Calculations on NdPt3Cd2In3 in Amm2 with DFT-r2SCAN yield a calculated density of 11.35 g cm⁻³ and a N(EF) of 0.421 per eV per atom.

With r2SCAN+U, we obtain for NiRuF7 in Imma a calculated Eg (direct) of 1.02 eV.

Calculations on VOF in Pca21 with DFT-r2SCAN yield a calculated Eg (direct) of 0.18 eV.

Calculations on Sb3O6TeCl in Cm with r2SCAN+D3 yield a volume per atom of 22.5 Å3/atom.

Calculations on SrMnBeAs2 in P4/nmm with DFT-HSE06 yield a calculated Eg (direct) of 1.17 eV.

With DFT-r2SCAN, we obtain for CsPaO3 in Fd-3m an enthalpy of formation of -3.30 eV/atom.

With DFT-PBE, we obtain for ferroelectric SnPS3 a volume per atom of 25.4 Å3/atom. When it is measured, the volume is 22.86 Å³/atom (diffraction).

With DFT-r2SCAN, we obtain for lithium vanadium disulfide (LiVS2) in P-3m1 a volume per atom of 15.8 Å3/atom. Measurements on it find a volume of 15.19 Å³/atom (diffraction).